Simulation summary

crystal, symmetry, system, theory, result
CsLa2AgSe4, "Cmcm, no. 63", -, r2SCAN, magnetic moment 0.00 μB per atom
Y2Si3O3N4, P-421m, -, "an estimate of Ce³⁺'s light (PBEsol ΔSCF and a learned potential's force constants, scaled to measurement)", estimated energy of Ce³⁺'s 5d-4f emission 2.64 eV
NbCo5, "P4/mmm, no. 123", -, r2SCAN, volume 11.6 Å³ per atom
RbNaGe2O5, P21, "(001) surface, another cut", r2SCAN, surface energy 0.36 J/m²